DFT results

rhombohedral ZrMg₂SiO₆ in No. 146 / MACE-MPA-0 (machine-learned potential) / elastic tensor component C44 76.78 GPa / ν_VRH 0.245 / polycrystalline longitudinal sound velocity 7.775 km/s / speed of sound (shear waves, polycrystal) 4.519 km/s / Debye temperature from elastic constants 685.7 K
SnGe2S3 in P-3m1 / SevenNet-l3i5 (machine-learned potential) / elastic tensor component C44 44.46 GPa / ν_VRH 0.288 / polycrystalline longitudinal sound velocity 4.616 km/s / speed of sound (shear waves, polycrystal) 2.518 km/s / Debye temperature from elastic constants 299.2 K
tetragonal TiZrNb₂O₈ in No. 111 / SevenNet-l3i5+D3(BJ) (machine-learned potential) (remark: doubtful: the cell is unstable against strain in DFT) / elastic tensor component C44 20.90 GPa / ν_VRH 0.414 / polycrystalline longitudinal sound velocity 6.375 km/s / speed of sound (shear waves, polycrystal) 2.440 km/s / Debye temperature from elastic constants 373.7 K
WZ InAs / DFT-PBE / elastic tensor component C44 20.37 GPa / ν_VRH 0.284 / empirically predicted hardness HV 3.676 GPa / polycrystalline longitudinal sound velocity 3.898 km/s / speed of sound (shear waves, polycrystal) 2.140 km/s / Debye temperature from elastic constants 229.5 K [expt.: InAs (F-43m): Poisson's ratio = 0.3, Knoop hardness = 3.8 GPa, longitudinal speed of sound = 4.35 km/s, transverse speed of sound = 2.35 km/s; InAs (cubic, F-43m): Debye temperature = 248 K (300 K)]
rhombohedral Nb₃CP₂ in No. 155 / PET-OMat-S (machine-learned potential) / elastic tensor component C44 125.5 GPa
CdZn2O3 in P3m1 / MACE-MPA-0 (machine-learned potential) / elastic tensor component C44 22.62 GPa / ν_VRH 0.378 / polycrystalline longitudinal sound velocity 5.066 km/s / speed of sound (shear waves, polycrystal) 2.246 km/s / Debye temperature from elastic constants 314.4 K
MnFe2PtNi12 in R-3m / PET-OMat-S (machine-learned potential) / elastic tensor component C44 77.22 GPa
rhombohedral Al₂Ga₃SbAs₄ in No. 160 / MACE-MPA-0 (machine-learned potential) / elastic tensor component C44 26.11 GPa
tetragonal RuHfSr₂O₆ in No. 123 / SevenNet-l3i5 (machine-learned potential) / elastic tensor component C44 67.08 GPa
rhombohedral TiSrO₂ in No. 160 / MACE-MPA-0 (machine-learned potential) / elastic tensor component C44 32.70 GPa / ν_VRH 0.334 / polycrystalline longitudinal sound velocity 5.378 km/s / speed of sound (shear waves, polycrystal) 2.683 km/s / Debye temperature from elastic constants 350.2 K
t-HfO₂ / PET-OMat-S+D3(BJ) (machine-learned potential) / elastic tensor component C44 26.62 GPa / ν_VRH 0.330 [expt.: HfO2 (phase not stated): Poisson's ratio = 0.25 (bulk value)]
tetragonal Hf₂SrPbO₆ in No. 123 / MACE-MPA-0 (machine-learned potential) / elastic tensor component C44 74.90 GPa / ν_VRH 0.272 / polycrystalline longitudinal sound velocity 5.760 km/s / speed of sound (shear waves, polycrystal) 3.221 km/s / Debye temperature from elastic constants 440.1 K
SrCaZr2O6 in P4/mmm / rigid-ion Morse (force field) / elastic tensor component C44 65.51 GPa
tetragonal HfCuLi₂NaSe₄ in No. 111 / PET-OMat-S (machine-learned potential) / elastic tensor component C44 5.33 GPa
Zn2HgSTe2 in P3m1 / PET-MAD-S 1.6 (machine-learned potential) / elastic tensor component C44 19.14 GPa / ν_VRH 0.316 / polycrystalline longitudinal sound velocity 3.502 km/s / speed of sound (shear waves, polycrystal) 1.818 km/s / Debye temperature from elastic constants 200.2 K
rhombohedral Zr₃TaN₄ in No. 166 / PET-OMat-S (machine-learned potential) / elastic tensor component C44 164.3 GPa / ν_VRH 0.297 / polycrystalline longitudinal sound velocity 6.821 km/s / speed of sound (shear waves, polycrystal) 3.662 km/s / Debye temperature from elastic constants 535.5 K
ScBiFe2O6 in R3 / MACE-MPA-0 (machine-learned potential) / elastic tensor component C44 51.04 GPa / ν_VRH 0.319 / polycrystalline longitudinal sound velocity 5.703 km/s / speed of sound (shear waves, polycrystal) 2.940 km/s / Debye temperature from elastic constants 425.1 K
hexagonal Mn₂Ba₂As₂O in No. 194 / PET-OMat-S (machine-learned potential) (remark: not the ground state) / elastic tensor component C44 32.52 GPa / ν_VRH 0.291 / polycrystalline longitudinal sound velocity 4.003 km/s / speed of sound (shear waves, polycrystal) 2.171 km/s / Debye temperature from elastic constants 244.6 K
trigonal PbSiGe₂ in No. 156 / MACE-MPA-0 (machine-learned potential) / elastic tensor component C44 17.24 GPa
tetragonal SrS₂ in No. 140 / SevenNet-0 (machine-learned potential) / elastic tensor component C44 14.56 GPa / ν_VRH 0.341 / polycrystalline longitudinal sound velocity 4.218 km/s / speed of sound (shear waves, polycrystal) 2.071 km/s / Debye temperature from elastic constants 238.8 K
hexagonal diamond Sn in P63/mmc / DFT-PBEsol / elastic tensor component C44 18.80 GPa
tetragonal FeTiPb₂O₆ in No. 123 / PET-OMat-S (machine-learned potential) / elastic tensor component C44 87.42 GPa / ν_VRH 0.285 / polycrystalline longitudinal sound velocity 5.422 km/s / speed of sound (shear waves, polycrystal) 2.974 km/s / Debye temperature from elastic constants 426.5 K
tetragonal Hf₂LaKO₆ in No. 123 / MACE-MPA-0+D3(BJ) (machine-learned potential) / elastic tensor component C44 77.65 GPa / ν_VRH 0.280 / polycrystalline longitudinal sound velocity 6.297 km/s / speed of sound (shear waves, polycrystal) 3.484 km/s / Debye temperature from elastic constants 481.8 K
hexagonal Tl₃ClBr₂ in No. 187 / PET-MAD-S 1.6 (machine-learned potential) / elastic tensor component C44 11.60 GPa / ν_VRH 0.334 / polycrystalline longitudinal sound velocity 2.126 km/s / speed of sound (shear waves, polycrystal) 1.061 km/s / Debye temperature from elastic constants 107.4 K
tetragonal Zn₂CdMgO₄ in No. 111 / SevenNet-0 (machine-learned potential) / elastic tensor component C44 53.44 GPa
trigonal Cu₂Co in No. 164 / EAM (force field) / elastic tensor component C44 46.19 GPa / ν_VRH 0.316 / polycrystalline longitudinal sound velocity 4.838 km/s / speed of sound (shear waves, polycrystal) 2.509 km/s / Debye temperature from elastic constants 369.4 K
tetragonal WHfC₂ in No. 123 / PET-MAD-S 1.6 (machine-learned potential) / elastic tensor component C44 109.8 GPa / ν_VRH 0.281 / polycrystalline longitudinal sound velocity 5.881 km/s / speed of sound (shear waves, polycrystal) 3.248 km/s / Debye temperature from elastic constants 482.4 K
trigonal In₂CO in No. 156 / SevenNet-l3i5 (machine-learned potential) / elastic tensor component C44 41.56 GPa / ν_VRH 0.327 / polycrystalline longitudinal sound velocity 4.755 km/s / speed of sound (shear waves, polycrystal) 2.413 km/s / Debye temperature from elastic constants 314.3 K
tetragonal ZrZn₄N₂As₂ in No. 123 / MACE-MPA-0 (machine-learned potential) (remark: doubtful: the cell is unstable against strain in DFT) / elastic tensor component C44 37.78 GPa
rhombohedral AlIn₆N₅As₂ in No. 160 / PET-OMat-S (machine-learned potential) / elastic tensor component C44 25.31 GPa / ν_VRH 0.360 / empirically predicted hardness HV 4.108 GPa / polycrystalline longitudinal sound velocity 4.534 km/s / speed of sound (shear waves, polycrystal) 2.123 km/s / Debye temperature from elastic constants 269.6 K
fcc Au / DFT-PBEsol / elastic tensor component C44 34.94 GPa / ν_VRH 0.435 / polycrystalline longitudinal sound velocity 3.275 km/s / speed of sound (shear waves, polycrystal) 1.108 km/s / Debye temperature from elastic constants 145.9 K [expt.: C44 = 42 GPa (fcc), Poisson's ratio = 0.42, longitudinal speed of sound = 3240 m/s (293 K, hard-drawn), transverse speed of sound = 1.2 km/s (approximate), Debye temperature = 165 K (fcc, 0 K, calorimetric)]
CuAu-ordered Ga2AsSb in P-4m2, on the lattice of Ga2PSb / PBE+D3(BJ) / elastic tensor component C44 49.22 GPa